DFT results

- Sr2Pb2EuCu3O8 (space group P4/mmm, #123): DFT-r2SCAN atomic volume 14.4 Å3/atom
- Cs2ZnBr4 (space group Pnma, #62): r2SCAN+rVV10 atomic volume 36.8 Å3/atom; vs experimental value: volume 38.24 Å³/atom (diffraction)